At the HSE06 level, MoPtS6V (space group Cm) (4 GPa) shows an electronic DOS in a window of about ±0.2 eV centered on the Fermi energy of 0.193 states/eV per atom. At the PBEsol+SOC level, Fe2PdPtTe8 (space group C2/m) shows an electronic DOS in a window of about ±0.4 eV centered on the Fermi energy of 0.695 states/eV per atom, a largest local spin magnetic moment μ_spin of 0.704 Bohr magnetons and a largest single-atom μ_orb (magnitude) of 0.070 Bohr magnetons. At the PBEsol+DMFT level, β-NbPt3 ((010)-plane biaxial strain: -3.6%, cell clamped out of plane) shows a largest long-lived d-shell local moment in the paramagnetic state of 0.076 Bohr magnetons, a maximum short-time (τ = 0) d-shell moment of 1.702 Bohr magnetons and a mass enhancement m*/m of 1.045. According to SevenNet-l3i5+D3(BJ) (machine-learned potential), F2HfO6P2 (space group P-3m1) has a bulk modulus of 37 GPa. At the HSE06 level, W2B3 (space group Cmcm) shows a theoretical electronic band gap of 0.00 eV. According to MACE-MPA-0 (machine-learned potential), AlPtW6 (space group Pm-3) has a GH of 121.8 GPa, an isotropic Young's modulus in the Voigt–Reuss–Hill (VRH) scheme of 324.8 GPa, a stiffness matrix element C11 of 550.0 GPa, a stiffness matrix element C12 of 213.3 GPa, a stiffness matrix element C44 of 97.83 GPa and a Poisson's ratio (Voigt–Reuss–Hill average) of 0.334. At the vdW-DF-C09 level, CdRhF6 (space group R-3) shows a magnetic moment per atom of 0.11 μB per atom. At the EAM (force field) level, Cu3Ni2 (space group Immm) shows a mean atomic volume of 11.5 A^3/atom. According to DD-PBE0, C5H11NO2 (space group P21/c) (4 GPa) has a theoretical electronic band gap of 9.52 eV. According to MACE-MPA-0 (machine-learned potential), CdMgO4Zn2 (space group I-4m2) has a bulk modulus of 148 GPa. At the HSE06 level, CdSnCl6 (space group R-3) shows a mean atomic volume of 25.6 A^3/atom. According to GGA-PBEsol, Ba5Ga5Sn (space group P-6m2) (-2.4% biaxial strain in the (0001) plane) has a mean atomic volume of 29.3 A^3/atom. According to r2SCAN+D4, Ca3In2O6 (space group I4/mmm) (6 GPa) has a mean atomic volume of 13.7 A^3/atom. At the GGA-PBEsol level, Ir3Mn2Mo (space group C2/m) (remark: not the ground state) shows a lowest zone-centre optic mode frequency (negative when imaginary) of 100.7 1/cm. According to GGA-PBEsol, HgWO4 (space group C2/c) has a mean atomic volume of 14.2 A^3/atom. As measured, it has a volume of 13.47 Å³/atom (295 K, diffraction). According to r²SCAN, CoMoW (space group Imm2) (remark: without LO-TO splitting) has a highest optical phonon frequency at Γ of 214 1/cm. According to GGA-PBEsol, HfMo2Si4Ti (space group Pmm2) (4.5 GPa) has a mean atomic volume of 14.8 A^3/atom. According to OFR2, NaUO4 (space group R-3m) (+2.4% biaxial strain in the (0001) plane) has a theoretical electronic band gap of 0.00 eV. According to HSE06+D3(BJ), C6H8Al2O4 (space group P-1) (at 4.5 GPa) has a mean atomic volume of 8.2 A^3/atom. According to GGA-PBEsol, Cd4P2RbSb (space group R-3m) has a mean atomic volume of 26.6 A^3/atom. According to HSE06+D3, CH5NS2 (space group Pc) (4 GPa) has a mean atomic volume of 10.8 A^3/atom. At the HSE06 level, Y3ScO6 (space group R-3) (+4.5% uniaxial strain along [0001], other dimensions held) shows a theoretical minimum direct band gap of 5.885 eV, a strain energy Es of 17.45 meV/atom and a uniaxial tensile stress (negative in compression) of 8.960 GPa. At the r²SCAN level, NbCo3Al2 (space group P4/mmm) shows a crystallographic density Dx of 7.400 g/cm^3, a mean nearest-neighbour (NN) spacing of 2.474 Å, a cell length a of 2.781 Å, a lattice parameter c of 9.392 Å and a mean bond length between the Nb site and its 12 nearest neighbours of 2.711 Å. According to GGA-PBEsol, UPd5Al2 (space group I4/mmm) has an electronic DOS in a window of about ±0.2 eV centered on the Fermi energy of 1.139 states/eV per atom, a spin polarisation near the Fermi level of 79.63 % and a largest local spin magnetic moment μ_spin of 1.914 Bohr magnetons.